Crystal	Space group	Case	measured	Method	Remark	Result
SiO2	P1	-0.5% biaxial strain in the (001) plane	unstrained SiO2 (P42/mnm): optical gap = 8.75 eV (single crystal, 290 K, optical absorption threshold)	PBE+D4	-	computed minimum direct energy gap 5.664 eV
potassium hexafluoroarsenate (KAsF6)	R-3, No. 148	-	-	DFT (LDA)	-	conduction-band effective mass 0.97 mₑ
RuTiSr2O6	P4/mmm, No. 123	-	-	DFT (r2SCAN)	doubtful	E_form -2.75 eV/atom
hafnium monocarbide (HfC)	P6_3mc, No. 186	-	-	DFT-PBEsol	-	lowest optical phonon frequency at Γ (imaginary shown as negative) 72.07 1/cm
CrFeHgZn	P4mm	at 2 GPa	-	RPBE	not the ground state; doubtful: it relaxed to a cell whose proportions differ from the given one's by over 8%	magnetic moment 1.57 μB/atom
boron phosphide (BP)	P-6m2, No. 187	-	BP (F-43m): volume = 11.77 Å³/atom (diffraction)	DFT (LDA)	-	mean atomic volume 15.5 Å3/atom
ordered In0.75Ga0.25P	P-43m, No. 215	+1.2% (111) biaxial strain	-	SevenNet-l3i5 (machine-learned potential)	-	mean atomic volume 25.4 Å3/atom
ordered Si0.5Ge0.3Sn0.2	R3m, No. 160	-1.5% (0001) biaxial strain	-	WC	-	DOS within ~0.2 eV of EF 0.091 states/eV per atom